Computed values

When a (11-20)-oriented surface of trigonal Cd2AsCl in P3m1, trigonal (slab thickness = 4.5 Å) is calculated with RPBE, the ionization energy is 5.30 eV. We ran SCAN on a 2D sheet of monoclinic Ge2SSe in P21/m, monoclinic (1-layer-thick film) and found that its ionization energy is 4.79 eV. In the lab, Ge2SSe (alloy, Pnma) shows an ionisation energy of 5.6 eV (XPS). We ran r2SCAN+D3(BJ) on the (010) surface of GeSiO4 in Cmmm (15.3 Å film) and found that its ionization energy is 8.01 eV. We ran PBE on a (11-20)-oriented film of LaLuO3 (lanthanum lutetium oxide) (~8 Å thick, indexed on the ordered crystal's axes) and found that its ionization energy is 4.17 eV. When the (0001) surface of beta-Si3N4 in P63/m (4.4 Å film) is calculated with LDA, the ionization energy is 6.11 eV. When a 2D sheet of rhombohedral ScSbSe2Te in R3m, rhombohedral (1-layer-thick film) is calculated with PBE+D3(BJ) (remark: doubtful), the ionization energy is 5.13 eV. When a (110)-oriented surface of monoclinic Ge3Sn in C2/m, monoclinic (11.9 Å film with H-terminated surfaces) is calculated with WC, the ionization energy is 4.33 eV. When a (11-20)-oriented surface of rhombohedral AlGa4P5 in R3m, rhombohedral (slab thickness = 7.7 Å) is calculated with PBEsol, the ionization energy is 5.45 eV. We ran r2SCAN+D3(BJ)-ATM on a 2D sheet of Ga4In2SeS5 (remark: doubtful) and found that its ionization energy is 6.27 eV. When a (010)-oriented surface of monoclinic SiGe2N4 in P21/m, monoclinic (slab thickness = 4.5 Å) is calculated with PBE0@PBE, the ionization energy is 7.20 eV. We ran r2SCAN on a (010)-oriented surface of monoclinic AlGaAs2 in Cm, monoclinic (slab thickness = 4.0 Å) and found that its ionization energy is 5.86 eV. We ran LDA on a 2D sheet of tetragonal SnGeS4 in I41/a, tetragonal (1-layer-thick film) and found that its ionization energy is 5.83 eV. When a (11-20)-oriented surface of rhombohedral NaSbTe2 in R-3m, rhombohedral (slab thickness = 8.7 Å) is calculated with PBEsol, the ionization energy is 4.59 eV. When a (010)-oriented surface of orthorhombic AlNa3GeSe in Ima2, orthorhombic (slab thickness = 6.9 Å) is calculated with RPBE+D3, the ionization energy is 2.60 eV. We ran PBEsol on a (11-20)-oriented surface of R8 germanium (12.3 Å film with H-terminated surfaces) and found that its ionization energy is 4.26 eV. When the (100) surface of In2GaAs3 in I-4m2 (4.2 Å film) is calculated with PBEsol, the ionization energy is 5.08 eV. We ran PBEsol on a (11-20)-oriented surface of rhombohedral Sn2SeTe in R-3m, rhombohedral (slab thickness = 4.3 Å) and found that its ionization energy is 4.77 eV. We ran PBEsol on a 2D sheet of ScSbSeTe2 (remark: doubtful) and found that its ionization energy is 5.03 eV. We ran PBEsol on a (11-20)-oriented surface of rhombohedral ZnCdO2 in R3m, rhombohedral (slab thickness = 6.6 Å) and found that its ionization energy is 5.74 eV. When a (010)-oriented surface of monoclinic Mg2STe in Cm, monoclinic (slab thickness = 10.8 Å) is calculated with PBE, the ionization energy is 5.60 eV. When a 2D sheet of Sn2SSe is calculated with r2SCAN (remark: doubtful), the ionization energy is 4.51 eV. We ran LDA on a (11-20)-oriented surface of rhombohedral AlGaN2 in R-3m, rhombohedral (slab thickness = 5.9 Å) and found that its ionization energy is 4.89 eV. When a (110)-oriented surface of zinc-blende aluminum antimonide (slab thickness = 17.5 Å) is calculated with PBEsol, the ionization energy is 4.85 eV. Experiment gives it an ionisation energy of 5.15 eV (single crystal, (110) face, photoelectric threshold). When a (10-10)-oriented surface of hexagonal CdHgS2 in P63mc, hexagonal (slab thickness = 10.8 Å) is calculated with HSE06@PBE, the ionization energy is 6.21 eV.